Simulation summary

Formula  Symmetry  Method  Remark  net spin moment [Bohr magnetons per atom]  experiment
KPtTl  #62  r2SCAN  -  0.00  -
Tl2BrCl  Pmn21  r2SCAN+rVV10  -  0.00  -
TiRhSn  F-43m  r2SCAN  -  0.33  -
Ca2IrSi  #38  r2SCAN  -  0.00  -
BIr4Yb  #191  r2SCAN  -  0.00  -
CuRb2Sb  #63  HSE06  -  0.00  -
F5Li3Ni  #1  r2SCAN+U  -  0.00  -
F4MnNa  #15  r2SCAN+U  -  0.00  -
PSeU  #129  r2SCAN  the magnetic order is undecided  0.83  PSeU (I4/mmm): saturation moment per atom = 0.3433 μB (5 K, spontaneous moment from easy-axis magnetisation)
Cu2MnO6Ta  #12  r2SCAN  -  0.20  -
MnPS4  P21/m  r2SCAN+rVV10  -  0.67  -
perovskite O3SmTi  -  r2SCAN  4f moments left out; the magnetic order is undecided  0.20  -